DFT results

MnPSe3 in R-3 by HSE06+D3 (remark: D3 may have made this false; in its own antiferromagnetic order) -> magnetization M 0.00 μ_B/atom
RhGa3 in P42/mnm by vdW-DF3-opt2 -> heat of formation -0.39 eV per atom [measured: formation enthalpy -179.6 kJ/mol (powder, high-temperature direct synthesis calorimetry)]